{"compound": "HfVSiGe", "space_group": "Cm", "method": "TPSS", "remark": "doubtful", "computed band gap [eV]": 0.00}
{"compound": "CrPtTe4", "space_group": "P2/m", "method": "DFT (LDA)", "net moment [μB/atom]": 0.45}
{"compound": "Li2NbOsO6", "space_group": "R3", "system": "+2.4% biaxial strain in the (0001) plane", "method": "PBE+rVV10L", "density of states within about 0.2 eV of the Fermi level [states/eV per atom]": 0.562}
{"compound": "LaCuOS", "space_group": "P4/nmm", "method": "PET-MAD-S 1.6 (machine-learned potential)", "volume [Å³/atom]": 16.8, "experiment": "volume = 17.00 Å³/atom (diffraction)"}
{"compound": "NaV2F7", "space_group": "Cmmm", "method": "DFT-r2SCAN", "largest spin moment on one atom [μB]": 1.860}
{"compound": "AgAlOSe", "space_group": "Pmm2", "system": "at 1.5 GPa", "method": "revPBE+D3(BJ)", "computed band gap [eV]": 0.00}
{"compound": "tetradymite-type Sb2SeTe2", "space_group": "R-3m", "system": "-0.8% biaxial strain in the (0001) plane", "method": "PET-OMAD-S+D3(BJ) (machine-learned potential)", "energy relative to the unstrained cell [meV/atom]": 0.538, "mean in-plane stress, positive in tension [GPa]": -0.423}
{"compound": "CdPb", "space_group": "P-6m2", "method": "PET-MAD-S 1.6 (machine-learned potential)", "energy of formation [eV/atom]": 0.09}
{"compound": "YSc2AlN4", "space_group": "Cm", "system": "+0.75% biaxial strain in the (100) plane", "method": "DFT (LDA)", "remark": "doubtful: the gap is so narrow that the bands may be inverted", "mean electron mass [m_e]": 0.26}
{"compound": "PbF2", "system": "two-dimensional structure", "method": "PET-OMAD-S (machine-learned potential)", "remark": "without LO-TO splitting", "top optical phonon [cm-1]": 242}
{"compound": "Mn2AsBr", "space_group": "R3m", "method": "r²SCAN+rVV10", "net moment [μB/atom]": 0.00}
{"compound": "NbTiCr2N2", "space_group": "P4mm", "method": "PET-OMat-S (machine-learned potential)", "energy of formation [eV/atom]": -0.90}